compound	space group	measured	functional	mean atomic volume [Å3/atom]
AlFe$_5$Mn$_2$	P4/mmm	-	r2SCAN meta-GGA	12.2
HfZrN2	R-3m	-	r2SCAN meta-GGA	11.8
Na4VO4	P-1	-	r2SCAN meta-GGA	13.6
Pm3Nb2N6	I4/mmm	-	r2SCAN meta-GGA	14.5
AlFe$_3$Li$_4$O$_8$	P$\bar{4}$m2	-	r²SCAN+U	8.7
UMnO$_4$	Imma	volume 13.06 Å³/atom (diffraction)	r²SCAN+U	13.0
Ni$_{21}$Sc$_2$B$_6$	Fm$\bar{3}$m	volume 10.25 Å³/atom (293 K, diffraction)	r2SCAN meta-GGA	9.9
Gd3As2Te	C2/m	-	r2SCAN meta-GGA	27.0